DFT results

Task: estimate the GFN1-xTB (tight binding) result for zinc-blende GaAs [F-43m] (remark: without LO-TO splitting).
Answer: top zone-centre optical mode 212 1/cm
In experiments on it, the highest zone-centre phonon is 269 cm⁻¹ (far-infrared ellipsometry).

Task: estimate the DFT-PBE result for SrFeSnBi [I4/mmm] (remark: doubtful: it includes the strain energy of another functional's geometry).
Answer: ΔH$_f$ -0.11 eV atom⁻¹

Q: What does PET-MAD-S 1.6 (machine-learned potential) give for a freestanding sheet of SnZnSSe (in-plane uniaxial ε = +2%, ⊥ shortest lattice translation) (remark: doubtful: it relaxed to a cell whose proportions differ from the given one's by over 8%)?
A: The E(ε) − E(0) is 0.368 meV atom⁻¹ and the uniaxial membrane stress (negative in compression) is 0.107 N/m.

Q: What does PBE+U give for Ca$_2$YCr$_3$O$_8$ [P4/mmm]?
A: The a is 3.863 angstrom and the cell parameter along the c axis is 11.67 angstrom.

Task: estimate the mBJ result for beta-tridymite SiO2 [P63/mmc] (remark: doubtful).
Answer: directional harmonic mean hole mass ⟨1/m$_h$*⟩⁻¹ 1.944 m_0

Task: estimate the DFT-PBEsol result for MnFe2Al [I4/mmm] (+2% biaxial strain in the (100) plane).
Answer: V/N 11.3 Å3/atom

Q: What does PBE0 give for In$_2$AlSb$_3$ [P3m1] (+1% axial strain in the [11-20] direction)?
A: The calculated E$_g$ (direct) is 1.692 eV.

Task: estimate the DFT-PBE result for ordered Si$_{0.5}$Ge$_{0.5}$ [C2/m] (+0.75% isotropic strain within the (100) plane).
Answer: V/N 22.4 Å3/atom

Task: estimate the DFT-PBE result for CsLaIrO4 [I4mm].
Answer: calculated band gap 0.00 eV

Q: What does DFT-PBEsol give for 3C-SiC [F-43m] (+2% axial strain in the [110] direction)?
A: The calculated E$_g$ (direct) is 4.270 eV.
As measured, unstrained SiC (3C, F-43m) has a smallest direct gap of 6.0 eV (298 K).

Q: What does DFT-PBEsol give for ordered Mg$_{0.75}$Zn$_{0.25}$O [Cmmm]?
A: The ρ is 4.450 g/cm³ and the mean nearest-neighbor separation is 2.101 angstrom.

Task: estimate the rVV10 result for GeGa$_2$Se$_2$Te$_2$ [R-3m].
Answer: ΔH$_f$ -0.09 eV atom⁻¹